Relaxed structures from a DFT study of interstitial Ag in Pb2ZrTiO6 (R3m)

They can include metastable forms and reference structures, such as a clean host or a free molecule. Learned potentials proposed many of the starting structures, and made any amorphous part.

A periodic cell (AgO36Pb12Ti6Zr6, charge +1), relaxed in r2SCAN with forces of up to 0.11 eV/Å left:
61
Lattice="5.7339 -6.621 -4.7477 -2.867 8.2762 -4.7477 5.7339 6.621 4.7477" pbc="T T T"
O 4.204 2.365 -7.559
Pb 2.349 4.679 -7.171
Ti 2.922 1.595 -6.244
O 5.561 -1.627 -5.362
O 2.765 3.275 -5.273
O 1.403 5.775 -5.275
O 4.193 0.802 -5.207
O 4.385 5.83 -5.152
O 7.208 5.885 -5.239
Pb 5.87 3.312 -4.964
Pb 3.034 -1.655 -4.833
Zr 2.892 4.966 -3.973
Ag 7.159 -2.496 -3.911
Zr 5.737 0.039 -3.868
Zr 8.628 4.956 -3.899
O 4.212 -0.892 -2.855
O 5.614 1.789 -2.87
O 1.293 4.043 -2.884
O 6.97 4.147 -2.902
O 1.452 8.893 -2.903
O 4.142 8.99 -2.856
O 7.186 9.086 -2.854
O 8.456 6.675 -2.79
O 4.186 4.045 -2.699
O 2.73 6.572 -2.7
O 7.221 -0.651 -2.609
Pb 8.729 1.484 -2.568
Pb 5.99 6.652 -2.578
Pb 2.952 1.79 -2.501
Pb 0.16 6.624 -2.512
Ti -0.063 3.272 -1.575
Ti 5.787 3.268 -1.578
Ti 2.856 8.336 -1.56
Ti 8.589 -1.652 -1.463
Ti 2.784 -1.628 -1.504
Pb 3.321 5.237 -0.737
O 1.384 2.326 -0.619
O 7.132 2.443 -0.589
O 5.662 4.961 -0.574
O 7.101 7.47 -0.55
O 2.679 9.947 -0.582
O 2.934 -0.057 -0.521
O 8.754 0.006 -0.51
O 4.335 2.386 -0.517
O 10.038 2.488 -0.511
O 4.179 7.447 -0.486
O 1.322 7.514 -0.542
O 4.305 12.397 -0.505
Pb 5.552 0.025 -0.23
Pb 11.357 0.045 -0.101
Pb 5.769 9.883 -0.048
Zr 8.454 1.617 0.814
Zr 2.84 1.607 0.861
Zr 5.793 6.595 0.859
O 8.643 3.348 1.91
O 4.254 5.719 1.917
O 7.222 5.685 1.934
O 5.617 8.332 1.889
O 4.306 10.62 1.891
O 3.06 3.216 2.145
Pb 5.563 3.47 2.231

A periodic cell (AgO36Pb12Ti6Zr6, charge +3), relaxed in r2SCAN with forces of up to 0.31 eV/Å left:
61
Lattice="5.7339 -6.621 -4.7477 -2.867 8.2762 -4.7477 5.7339 6.621 4.7477" pbc="T T T"
O 4.197 2.45 -7.612
Ag 1.427 4.125 -6.402
Ti 2.983 1.543 -6.305
O 4.285 0.767 -5.293
O 7.151 5.716 -5.333
O 1.39 5.785 -5.27
O 4.356 5.794 -5.252
O 5.65 -1.72 -5.19
O 2.82 3.244 -5.246
Pb 3.089 -1.6 -4.892
Pb 5.807 3.456 -4.866
Zr 5.783 0.096 -3.876
Zr 2.908 4.963 -3.889
Zr 8.585 5.041 -3.88
Pb 6.276 -2.999 -3.089
O 4.191 -0.815 -2.851
O 5.689 1.799 -2.865
O 6.988 4.202 -2.871
O 2.787 6.692 -2.862
O 8.488 6.782 -2.882
O 4.188 9.017 -2.875
O 7.243 -0.872 -2.828
O 4.287 4.009 -2.835
O 1.302 4.145 -2.786
O 1.5 9.01 -2.813
O 7.152 9.086 -2.777
Pb 8.727 1.635 -2.49
Pb 3.061 1.782 -2.531
Pb 0.211 6.563 -2.519
Pb 5.832 6.663 -2.449
Ti 8.651 -1.659 -1.499
Ti 2.799 -1.535 -1.532
Ti 0.054 3.323 -1.547
Ti 5.769 3.338 -1.537
Ti 2.845 8.287 -1.54
O 4.3 2.453 -0.576
O 7.142 2.51 -0.561
O 5.592 4.966 -0.551
O 1.44 7.389 -0.578
O 7.21 7.362 -0.553
O 2.812 -0.011 -0.52
O 8.595 -0.022 -0.545
O 10.034 2.435 -0.526
O 1.359 2.472 -0.466
O 4.282 7.462 -0.509
O 2.863 9.892 -0.493
O 4.279 12.416 -0.542
Pb 3.125 5.081 -0.196
Pb 5.799 -0.075 -0.117
Pb 0.1 0.174 -0.131
Pb 5.285 9.718 0.085
Zr 8.497 1.625 0.707
Zr 2.96 1.623 0.857
Zr 5.834 6.592 0.852
O 2.862 3.411 1.861
O 7.221 5.606 1.914
O 4.249 5.733 1.889
O 5.647 8.331 1.942
O 8.614 3.339 1.951
O 4.262 10.686 1.977
Pb 5.769 3.41 2.288

A periodic cell (AgO36Pb12Ti6Zr6, charge -1), relaxed in r2SCAN with forces of up to 0.12 eV/Å left:
61
Lattice="5.7339 -6.621 -4.7477 -2.867 8.2762 -4.7477 5.7339 6.621 4.7477" pbc="T T T"
O 4.224 2.223 -7.61
O 5.394 4.695 -7.205
Ti 2.839 1.675 -6.258
O 5.708 -1.676 -5.282
O 2.828 3.353 -5.347
O 4.158 5.955 -5.286
O 4.257 0.86 -5.236
Pb 5.867 3.43 -5.077
O 1.331 5.862 -5.141
O 7.031 5.875 -5.14
Pb 0.162 3.226 -4.788
Zr 5.646 0.031 -3.877
Zr 2.931 4.984 -3.949
Zr 8.61 4.943 -3.847
O 7.217 -0.936 -2.908
O 7.076 4.039 -2.888
O 7.206 8.965 -2.855
O 0.196 1.8 -2.846
O 1.423 4.097 -2.82
O 4.374 4.074 -2.837
O 1.377 8.92 -2.81
O 4.158 9.134 -2.787
O 4.255 -0.87 -2.712
O 5.824 1.662 -2.699
O 8.478 6.565 -2.658
O 2.92 6.671 -2.735
Pb 5.933 -3.19 -2.56
Pb -0.112 6.795 -2.553
Pb 8.55 1.621 -2.524
Pb 2.689 1.688 -2.507
Pb 5.895 6.595 -2.538
Pb 3.335 11.433 -2.361
Ti 8.65 -1.59 -1.59
Ti 5.726 3.268 -1.61
Ti 2.96 -1.628 -1.505
Ti -0.081 3.29 -1.513
Ti 2.878 8.288 -1.537
O 5.93 5.088 -0.702
Pb 2.387 5.228 -0.719
O 2.707 0.033 -0.589
O 2.695 9.954 -0.565
O 8.271 0.091 -0.486
O 4.318 2.438 -0.535
O 10.04 2.439 -0.535
O 1.402 2.531 -0.481
O 1.398 7.412 -0.533
O 7.107 7.573 -0.482
O 4.233 12.506 -0.469
O 7.167 2.666 -0.436
O 4.203 7.553 -0.391
Pb 5.884 -0.019 -0.173
Pb 8.335 4.941 -0.165
Zr 2.84 1.596 0.829
Zr 8.665 1.641 0.84
Zr 5.616 6.582 0.882
Ag 4.189 4.19 0.992
O 7.214 5.75 1.86
O 4.37 10.628 1.897
O 8.563 3.39 1.99
O 4.303 6.417 2.489
Pb 5.766 6.516 4.491

A periodic cell (AgO36Pb12Ti6Zr6, atomic moments summing to 0.9 μB), relaxed in r2SCAN with forces of up to 0.17 eV/Å left:
61
Lattice="5.7339 -6.621 -4.7477 -2.867 8.2762 -4.7477 5.7339 6.621 4.7477" pbc="T T T"
O 4.197 2.245 -7.657
O 5.431 4.762 -7.251
Ti 2.857 1.692 -6.256
O 5.728 -1.662 -5.286
O 4.273 0.879 -5.254
O 2.813 3.356 -5.335
O 4.114 5.962 -5.268
O 1.304 5.84 -5.137
O 6.991 5.831 -5.094
Pb 5.897 3.458 -5.048
Pb 0.177 3.328 -4.803
Zr 5.64 0.036 -3.876
Zr 2.929 4.985 -3.935
Zr 8.625 4.933 -3.834
O 7.201 -0.941 -2.914
O 7.201 8.968 -2.856
O 0.199 1.809 -2.831
O 1.429 4.122 -2.777
O 4.38 4.073 -2.833
O 7.084 4.066 -2.833
O 1.372 8.921 -2.825
O 4.144 9.144 -2.805
O 4.253 -0.896 -2.72
O 5.847 1.663 -2.692
O 8.487 6.605 -2.712
O 2.895 6.664 -2.711
Pb 5.9 -3.166 -2.562
Pb 8.516 1.521 -2.554
Pb -0.087 6.84 -2.564
Pb 2.732 1.716 -2.474
Pb 5.919 6.58 -2.543
Pb 3.322 11.396 -2.373
Ti 5.739 3.274 -1.596
Ti 2.939 -1.616 -1.505
Ti 8.568 -1.61 -1.479
Ti -0.095 3.289 -1.513
Ti 2.901 8.261 -1.522
Pb 2.329 5.191 -0.722
O 2.699 0.02 -0.572
O 5.858 5.087 -0.6
O 2.713 9.963 -0.561
O 8.329 0.106 -0.526
O 4.308 2.421 -0.526
O 10.043 2.447 -0.532
O 1.408 2.538 -0.491
O 1.411 7.417 -0.518
O 7.143 7.569 -0.499
O 4.215 12.474 -0.494
O 7.159 2.653 -0.427
O 4.235 7.582 -0.412
Pb 5.815 0.039 -0.141
Pb 8.35 4.909 -0.135
Zr 2.836 1.635 0.837
Zr 8.671 1.635 0.834
Zr 5.722 6.686 0.855
Ag 4.211 4.205 0.956
O 7.248 5.753 1.856
O 4.39 10.638 1.896
O 8.525 3.362 2.007
O 4.284 6.116 2.198
Pb 5.786 6.502 4.558

A periodic cell (AgO36Pb12Ti6Zr6, charge +2, atomic moments summing to 0.9 μB), relaxed in r2SCAN with forces of up to 0.14 eV/Å left:
61
Lattice="5.7339 -6.621 -4.7477 -2.867 8.2762 -4.7477 5.7339 6.621 4.7477" pbc="T T T"
O 4.189 2.375 -7.569
Pb 2.35 4.694 -7.153
Ti 2.923 1.594 -6.256
O 5.634 -1.666 -5.287
O 2.734 3.262 -5.269
O 1.36 5.761 -5.256
O 7.153 5.799 -5.262
O 4.198 0.779 -5.227
O 4.348 5.812 -5.174
Pb 5.887 3.33 -4.921
Pb 2.974 -1.663 -4.803
Pb 0.088 3.254 -4.841
Ag 7.148 -2.499 -3.992
Zr 2.888 4.964 -3.968
Zr 5.695 0.062 -3.878
Zr 8.634 4.957 -3.895
O 5.638 1.784 -2.86
O 1.297 4.04 -2.871
O 6.978 4.142 -2.899
O 1.449 8.908 -2.869
O 4.129 9 -2.866
O 7.174 9.077 -2.851
O 4.192 -0.885 -2.834
O 8.439 6.695 -2.826
O 7.206 -0.78 -2.711
O 4.198 4.035 -2.713
O 2.734 6.583 -2.715
Pb 8.73 1.438 -2.574
Pb 5.994 6.666 -2.582
Pb 2.977 1.829 -2.493
Pb 0.203 6.634 -2.509
Ti -0.111 3.262 -1.63
Ti 5.802 3.273 -1.557
Ti 2.801 -1.613 -1.495
Ti 2.868 8.35 -1.526
Ti 8.589 -1.68 -1.448
Pb 3.351 5.259 -0.756
O 7.135 2.456 -0.572
O 5.68 4.96 -0.566
O 7.106 7.467 -0.555
O 2.863 -0.05 -0.51
O 8.652 -0.014 -0.534
O 1.389 2.405 -0.543
O 4.342 2.369 -0.525
O 10.034 2.454 -0.527
O 1.34 7.505 -0.531
O 4.206 7.454 -0.486
O 2.713 9.933 -0.546
O 4.252 12.411 -0.543
Pb 5.633 0.044 -0.175
Zr 8.474 1.614 0.813
Zr 2.872 1.585 0.865
Zr 5.793 6.601 0.861
O 8.627 3.344 1.907
O 7.218 5.65 1.903
O 4.265 5.75 1.945
O 5.644 8.343 1.905
O 4.314 10.664 1.936
O 2.937 3.299 2.036
Pb 5.657 3.513 2.242
Pb 5.676 6.683 4.671

A periodic cell (AgO36Pb12Ti6Zr6, charge +5), relaxed in r2SCAN with forces of up to 0.12 eV/Å left:
61
Lattice="5.7339 -6.621 -4.7477 -2.867 8.2762 -4.7477 5.7339 6.621 4.7477" pbc="T T T"
O 4.112 2.609 -7.57
Ti 2.985 1.541 -6.297
Ag 1.291 4.037 -6.317
O 7.216 5.768 -5.389
O 4.345 0.825 -5.318
O 4.383 5.606 -5.322
O 1.44 5.77 -5.309
O 5.588 -1.75 -5.157
O 2.665 3.175 -5.151
Pb 3.071 -1.611 -4.931
Pb 5.754 3.452 -4.912
Zr 5.799 0.08 -3.913
Zr 2.904 4.986 -3.884
Zr 8.475 5.062 -3.869
O 5.727 1.774 -2.854
O 2.912 6.738 -2.863
O 8.646 6.811 -2.923
O 4.102 9.185 -2.896
Pb 6.301 -3.063 -2.838
O 4.092 -0.733 -2.819
O 4.237 3.964 -2.813
O 1.238 4.244 -2.793
O 6.939 4.251 -2.836
O 7.106 -0.897 -2.699
O 7.036 9.003 -2.68
Pb 8.658 1.599 -2.579
Pb 3.038 1.804 -2.602
Pb 0.111 6.491 -2.596
O 1.409 9.071 -2.643
Pb 5.761 6.749 -2.454
Ti 8.717 -1.622 -1.557
Ti 2.867 -1.522 -1.577
Ti 2.786 8.259 -1.618
Ti 0.056 3.327 -1.483
Ti 5.744 3.327 -1.545
O 10.078 2.294 -0.59
O 1.403 2.43 -0.553
O 4.315 2.357 -0.567
O 7.146 2.535 -0.569
O 4.484 7.682 -0.584
O 8.455 -0.101 -0.462
O 5.506 4.951 -0.496
O 7.327 7.167 -0.535
O 1.562 7.281 -0.518
O 4.454 12.017 -0.512
O 2.741 -0.162 -0.352
O 2.867 9.823 -0.368
Pb 5.876 -0.034 -0.267
Pb 3.055 4.985 -0.217
Pb 0.127 0.213 -0.15
Pb 5.065 9.809 0.137
Zr 8.514 1.626 0.684
Zr 2.957 1.602 0.835
Zr 5.855 6.572 0.825
O 2.847 3.47 1.77
O 5.685 8.459 1.754
O 8.667 3.35 1.902
O 4.119 5.918 1.883
O 4.218 10.693 2.003
O 7.088 5.587 2.094
Pb 5.882 3.26 2.233

A periodic cell (AgO36Pb12Ti6Zr6, charge +4, atomic moments summing to 0.9 μB), relaxed in r2SCAN with forces of up to 0.12 eV/Å left:
61
Lattice="5.7339 -6.621 -4.7477 -2.867 8.2762 -4.7477 5.7339 6.621 4.7477" pbc="T T T"
O 4.136 2.557 -7.58
Ag 1.367 4.091 -6.379
Ti 2.975 1.546 -6.307
O 7.163 5.72 -5.351
O 4.299 0.783 -5.312
O 4.352 5.661 -5.321
O 1.402 5.78 -5.292
O 2.73 3.206 -5.194
O 5.591 -1.772 -5.121
Pb 3.07 -1.599 -4.888
Pb 5.783 3.466 -4.893
Zr 5.774 0.079 -3.894
Zr 2.904 4.968 -3.888
Zr 8.56 5.043 -3.876
Pb 6.319 -3.034 -2.974
O 5.684 1.785 -2.867
O 2.832 6.723 -2.892
O 8.555 6.796 -2.901
O 4.128 9.111 -2.873
O 7.139 -0.905 -2.752
O 4.114 -0.747 -2.83
O 4.259 4.003 -2.811
O 1.267 4.206 -2.751
O 6.963 4.228 -2.85
O 1.43 9.033 -2.71
O 7.096 9.047 -2.738
Pb 3.082 1.767 -2.569
Pb 0.188 6.559 -2.553
Pb 8.735 1.584 -2.544
Pb 5.8 6.691 -2.453
Ti 2.834 8.27 -1.562
Ti 8.694 -1.653 -1.524
Ti 2.796 -1.539 -1.536
Ti 0.054 3.323 -1.507
Ti 5.769 3.33 -1.546
O 10.033 2.334 -0.569
O 4.302 2.38 -0.581
O 7.131 2.51 -0.559
O 1.481 7.305 -0.564
O 7.238 7.269 -0.55
O 8.48 -0.085 -0.484
O 1.361 2.458 -0.475
O 5.546 4.932 -0.508
O 4.33 7.493 -0.542
O 4.321 12.29 -0.545
O 2.75 -0.081 -0.426
O 2.876 9.856 -0.439
Pb 5.839 -0.071 -0.197
Pb 3.09 5.055 -0.229
Pb 0.118 0.196 -0.136
Pb 5.237 9.747 0.103
Zr 8.5 1.616 0.695
Zr 2.974 1.616 0.84
Zr 5.83 6.575 0.836
O 2.848 3.452 1.803
O 8.64 3.35 1.915
O 4.142 5.853 1.903
O 5.647 8.367 1.876
O 7.142 5.594 1.988
O 4.25 10.68 1.983
Pb 5.854 3.292 2.276

A periodic cell (AgO36Pb12Ti6Zr6, charge +6, atomic moments summing to 0.9 μB), relaxed in r2SCAN with forces of up to 0.16 eV/Å left:
61
Lattice="5.7339 -6.621 -4.7477 -2.867 8.2762 -4.7477 5.7339 6.621 4.7477" pbc="T T T"
O 3.094 0.205 -7.647
O 4.074 2.783 -7.598
Ag 1.282 4.051 -6.375
Ti 2.899 1.495 -6.217
O 1.507 5.799 -5.393
O 7.3 5.945 -5.358
O 5.576 -1.658 -5.285
O 4.41 1.007 -5.297
O 4.39 5.565 -5.342
O 2.633 3.187 -5.193
Pb 5.71 3.346 -4.894
Zr 5.711 0.029 -3.914
Zr 2.88 4.978 -3.892
Zr 8.449 5.069 -3.864
O 1.103 4.206 -3.003
O 4.075 9.146 -2.976
O 4.206 3.854 -2.874
O 7.081 -1.06 -2.804
O 4.06 -0.7 -2.819
O 5.911 1.721 -2.82
O 6.912 4.286 -2.849
Pb 6.459 -3.194 -2.718
Pb 8.456 1.645 -2.681
O 3.029 6.643 -2.741
O 1.399 8.939 -2.674
O 7.012 8.971 -2.686
Pb 2.901 1.798 -2.611
Pb 0 6.487 -2.619
Pb 5.654 6.754 -2.464
Ti 8.791 -1.605 -1.591
Ti 2.865 -1.517 -1.587
Ti 2.781 8.273 -1.559
Ti 5.722 3.344 -1.542
Ti 0.002 3.294 -1.413
O 8.376 -0.044 -0.591
O 4.388 2.301 -0.576
O 7.203 2.674 -0.563
O 5.452 5.011 -0.565
O 4.585 7.839 -0.554
O 10.147 2.37 -0.453
O 1.486 2.558 -0.549
O 7.383 7.142 -0.483
O 2.679 -0.151 -0.353
O 1.662 7.301 -0.399
O 2.853 9.88 -0.411
O 4.544 11.974 -0.43
Pb 5.849 -0.064 -0.252
Pb 8.727 4.871 -0.22
Pb 2.955 5.012 -0.238
Pb 0.132 0.207 -0.125
Pb 5.159 9.861 0.282
Zr 8.498 1.594 0.662
Zr 3.041 1.61 0.804
Zr 5.812 6.566 0.858
O 2.97 3.422 1.836
O 4.068 5.923 1.817
O 8.622 3.349 1.888
O 5.762 8.41 1.853
O 4.127 10.616 2.048
O 7.05 5.557 2.116
Pb 5.936 3.221 2.274

A periodic cell (AgO36Pb12Ti6Zr6, charge +6, atomic moments summing to 0.9 μB), relaxed in r2SCAN with forces of up to 0.19 eV/Å left:
61
Lattice="5.7339 -6.621 -4.7477 -2.867 8.2762 -4.7477 5.7339 6.621 4.7477" pbc="T T T"
O 4.074 2.286 -7.704
Ti 2.989 1.749 -6.211
O 4.374 0.822 -5.357
O 2.941 3.322 -5.275
O 7.152 5.634 -5.333
O 5.84 -1.716 -5.198
O 1.493 5.959 -5.214
O 1.628 0.824 -5.055
O 4.404 5.763 -5.137
O -1.348 5.946 -4.986
Pb 5.685 3.552 -4.926
Zr 5.753 0.008 -4.061
Zr 8.528 4.891 -3.972
Ag 4.328 7.42 -4.021
Zr 2.765 4.895 -3.925
O 7.084 3.851 -2.966
O 4.169 9.068 -2.932
O 7.176 -0.985 -2.762
O 4.332 -0.87 -2.769
O 4.35 4.005 -2.772
Pb -0.119 6.382 -2.752
O 2.967 6.674 -2.75
O 1.374 4.193 -2.712
O 8.259 6.518 -2.673
O 7.026 8.844 -2.699
Pb 5.571 -3.041 -2.591
O 5.828 1.556 -2.604
Pb 2.585 1.684 -2.632
Pb 8.331 1.72 -2.555
O 1.427 9.128 -2.631
Pb 6.19 6.858 -2.057
Ti 8.606 -1.713 -1.768
Ti 5.688 3.377 -1.592
Ti 2.717 -1.716 -1.499
Ti -0.096 3.277 -1.502
Ti 2.744 8.3 -1.536
Pb 5.166 0.204 -0.885
O 5.945 5.108 -0.681
O 4.609 7.555 -0.671
O 2.968 0.067 -0.585
O 1.542 2.556 -0.559
O 3.123 9.89 -0.55
O 8.578 -0.058 -0.468
O 7.305 2.672 -0.531
O 4.495 2.445 -0.371
O 10.211 2.365 -0.351
Pb 2.643 4.784 -0.42
O 1.669 7.428 -0.333
Pb 8.506 5.093 -0.16
Pb 5.57 9.835 -0.212
Pb 11.212 -0.058 -0.103
Zr 8.573 1.83 0.813
Zr 2.721 1.586 0.864
Zr 5.673 6.607 0.989
O 2.887 3.337 1.923
O 5.822 8.382 1.947
Pb 5.473 3.088 2.047
O 7.254 5.737 1.973
O 4.221 5.762 2.011
O 4.36 10.761 2.037
O 8.655 3.36 2.108

A periodic cell (AgO36Pb12Ti6Zr6, charge +5), relaxed in r2SCAN with forces of up to 0.17 eV/Å left:
61
Lattice="5.7339 -6.621 -4.7477 -2.867 8.2762 -4.7477 5.7339 6.621 4.7477" pbc="T T T"
O 4.234 2.454 -7.504
Ti 2.74 1.615 -6.316
O 5.695 -1.616 -5.29
O 2.72 3.275 -5.338
O 4.346 5.789 -5.249
O 4.264 0.992 -5.103
Pb 5.496 3.08 -5.075
O 1.383 5.847 -5.135
O 7.179 5.966 -5.133
O 4.505 -4.122 -5.024
Zr 2.909 4.903 -4.078
Zr 5.595 -0.002 -3.909
Zr 8.44 4.882 -3.857
Pb -0.471 6.794 -3.208
O 7.42 -0.995 -3.04
O 4.324 3.815 -2.949
O 1.517 8.882 -2.851
O 6.022 1.677 -2.763
O 1.366 4.14 -2.774
O 8.739 6.665 -2.802
O 7.177 8.905 -2.849
O 4.205 9.064 -2.782
Pb 5.549 -3.364 -2.744
O 4.309 -0.932 -2.693
Pb 8.475 1.39 -2.742
O 3.009 6.531 -2.653
O 3.015 -3.398 -2.594
O 0.193 1.666 -2.552
O 7.025 4.383 -2.486
Pb 5.587 6.558 -2.455
Pb 2.822 1.886 -2.437
Ti 2.857 -1.615 -1.65
Ti 5.716 3.195 -1.573
Ti -0.178 3.278 -1.595
Ag 1.519 5.756 -1.575
Ti 2.95 8.406 -1.501
Ti 8.597 -1.677 -1.389
O 8.564 0.059 -0.607
O 7.189 7.164 -0.591
O 2.731 -0.07 -0.469
O 4.423 2.252 -0.515
O 5.137 4.904 -0.486
O 1.512 7.404 -0.452
O 2.697 9.919 -0.472
O 7.172 2.718 -0.382
O 1.787 2.942 -0.376
Pb 8.459 4.967 -0.406
O 4.329 7.627 -0.384
Pb 5.704 10.24 -0.402
O 4.333 12.305 -0.421
Pb 11.209 -0.028 -0.21
Pb 5.553 0.003 -0.133
Pb 3.157 4.662 0.328
Zr 8.52 1.665 0.81
Zr 2.884 1.58 0.909
Zr 5.752 6.756 0.886
O 7.23 5.541 1.835
O 3.158 3.329 2.047
O 4.306 5.753 1.98
O 4.259 10.583 2.025
Pb 5.799 3.435 2.241

A periodic cell (AgO36Pb12Ti6Zr6, charge +3), relaxed in r2SCAN with forces of up to 0.11 eV/Å left:
61
Lattice="5.7339 -6.621 -4.7477 -2.867 8.2762 -4.7477 5.7339 6.621 4.7477" pbc="T T T"
O 4.253 2.338 -7.593
Ti 2.878 1.789 -6.261
O 4.332 0.83 -5.327
O 7.129 5.686 -5.304
O 1.443 5.855 -5.289
O 5.785 -1.677 -5.244
O 2.961 3.332 -5.235
O 4.339 5.825 -5.201
Pb 2.798 -1.497 -4.804
Pb 5.65 3.548 -4.839
Zr 5.733 0.076 -4.01
Zr 8.597 4.974 -3.978
Ag 4.335 7.457 -4.013
Zr 2.728 4.934 -3.916
O 7.131 4.058 -2.854
O 4.34 -0.852 -2.795
O 7.232 -0.898 -2.82
O 1.584 -0.764 -2.836
O 0.153 1.778 -2.846
O 4.405 4.141 -2.806
O 2.914 6.725 -2.789
O 8.606 6.659 -2.802
O 4.293 9.076 -2.832
O 7.273 9.083 -2.809
O 5.8 1.704 -2.739
O 1.429 4.145 -2.685
O 1.52 9.198 -2.727
Pb 2.548 1.671 -2.614
Pb -0.252 6.678 -2.603
Pb 5.581 -3.023 -2.545
Pb 8.388 1.827 -2.515
Pb 6.21 6.482 -2.29
Ti 8.653 -1.658 -1.735
Ti -0.081 3.342 -1.552
Ti 2.757 -1.659 -1.507
Ti 5.665 3.381 -1.533
Ti 2.809 8.289 -1.492
Pb 5.225 0.295 -0.812
O 2.913 0.062 -0.551
O 3.042 9.945 -0.563
O 10.116 2.405 -0.525
O 1.469 2.549 -0.515
O 7.233 2.544 -0.544
O 5.873 4.988 -0.485
O 1.536 7.443 -0.491
O 7.277 7.465 -0.46
O 4.384 7.577 -0.485
O 8.626 -0.044 -0.45
O 4.388 2.543 -0.431
Pb 2.595 4.836 -0.368
O 4.345 12.525 -0.431
Pb 5.537 9.771 -0.214
Pb 11.343 0.066 -0.093
Zr 8.64 1.813 0.827
Zr 2.794 1.65 0.87
Zr 5.635 6.628 0.885
O 2.908 3.416 1.91
O 8.651 3.463 1.946
O 4.394 10.691 1.907
Pb 5.529 3.129 2.119
O 4.279 5.809 2.076

A periodic cell (AgO36Pb12Ti6Zr6, charge -1), relaxed in r2SCAN with forces of up to 0.16 eV/Å left:
61
Lattice="5.7339 -6.621 -4.7477 -2.867 8.2762 -4.7477 5.7339 6.621 4.7477" pbc="T T T"
O 4.238 2.604 -7.378
Ti 2.931 1.656 -6.237
O 2.697 3.389 -5.266
O 7.2 5.841 -5.301
O 5.591 -1.642 -5.246
O 4.344 5.771 -5.239
O 1.448 5.92 -5.236
O 4.203 0.915 -5.117
Pb 3.094 -1.651 -4.921
Pb 0.083 3.343 -4.929
Pb 5.892 3.294 -4.88
Ag -1.248 7.399 -4.205
Zr 8.686 5.073 -3.962
Zr 2.95 4.954 -3.911
Zr 5.798 0.002 -3.828
O 3.029 -3.181 -2.93
O 4.187 -0.802 -2.888
O 7.108 4.078 -2.897
O 1.52 9.106 -2.866
O 7.244 -0.883 -2.783
O 4.375 4.101 -2.829
O 1.309 4.221 -2.779
O 2.799 6.731 -2.795
O 7.214 9.139 -2.844
O 5.647 1.74 -2.739
O 4.233 9.15 -2.698
Pb 5.631 -3.535 -2.569
Pb 3.114 1.624 -2.586
Pb 8.594 1.989 -2.62
O 8.407 6.649 -2.58
Pb 5.971 6.695 -2.517
Pb 0.427 6.426 -2.345
Ti 2.897 -1.668 -1.582
Ti 8.509 -1.675 -1.52
Ti 0.067 3.293 -1.525
Ti 5.744 3.383 -1.504
Ti 2.934 8.329 -1.483
O 4.371 11.844 -0.807
O 3.285 0.295 -0.709
O 10.008 2.497 -0.563
O 5.74 5.089 -0.602
O 8.596 -0.045 -0.474
O 7.153 2.565 -0.533
O 4.293 2.755 -0.456
O 1.398 7.515 -0.458
O 7.083 7.603 -0.493
O 2.646 9.901 -0.48
O 1.371 2.557 -0.434
O 4.231 7.532 -0.427
Pb 5.571 -0.061 -0.115
Pb 3.068 4.961 -0.044
Zr 5.824 6.654 0.817
Zr 2.862 1.705 0.869
Zr 8.528 1.664 0.854
O 2.904 3.439 1.92
O 4.268 5.769 1.914
O 4.286 10.64 1.901
O 7.198 5.764 2.013
O 5.737 8.348 2.026
Pb 5.706 3.286 2.222
Pb 5.229 6.815 4

A periodic cell (AgO36Pb12Ti6Zr6, charge -1), relaxed in r2SCAN with forces of up to 0.15 eV/Å left:
61
Lattice="5.7339 -6.621 -4.7477 -2.867 8.2762 -4.7477 5.7339 6.621 4.7477" pbc="T T T"
O 4.198 2.46 -7.578
Ti 2.758 1.665 -6.359
O 4.286 0.809 -5.271
O 2.861 3.282 -5.304
O 4.255 5.789 -5.321
O 5.833 -1.668 -5.201
O 1.358 5.866 -5.159
O 7.055 6.123 -5.027
Pb 5.267 3.027 -4.721
Zr 8.525 4.91 -4.003
Zr 5.676 -0.055 -3.861
Zr 2.799 5.032 -3.87
O 1.411 8.796 -3.058
O 7.199 8.971 -2.857
O 7.211 -0.862 -2.831
O 5.817 1.755 -2.798
O 4.447 4.175 -2.814
O -1.202 4.314 -2.788
O 2.995 6.712 -2.818
O 8.744 6.687 -2.847
O 4.23 9.112 -2.777
O 4.238 -0.87 -2.74
Pb 8.417 1.795 -2.678
O 1.476 4.072 -2.74
O 7.283 4.064 -2.624
Pb 5.514 6.708 -2.561
Pb 5.967 -3.285 -2.493
Pb 2.577 1.664 -2.522
Pb -0.187 6.61 -2.541
Ti 2.937 -1.641 -1.517
Ti 5.663 3.333 -1.509
Ti -0.071 3.364 -1.512
Ti 2.804 8.334 -1.493
Ag 1.442 10.625 -1.524
Ti 8.583 -1.527 -1.448
O 2.681 0.019 -0.608
O 1.378 2.46 -0.57
O 4.26 2.488 -0.555
O 9.994 2.551 -0.556
O 4.33 7.328 -0.588
O 7.213 7.357 -0.554
O 8.393 0.046 -0.484
O 4.258 12.459 -0.548
O 5.765 4.915 -0.441
Pb 8.42 5.169 -0.396
O 1.488 7.471 -0.444
O 7.034 2.511 -0.338
Pb 5.788 0.113 -0.09
Pb 2.742 4.997 -0.096
Pb 5.628 9.997 -0.096
O 3.376 9.593 0.064
Zr 2.818 1.618 0.767
Zr 8.652 1.698 0.819
Zr 5.618 6.677 0.841
O 2.692 3.404 1.845
Pb 6.215 3.594 1.781
O 7.229 5.793 1.85
O 5.764 8.421 1.87
O 8.56 3.387 1.989
O 4.204 5.762 1.985
Pb 5.786 6.453 4.592
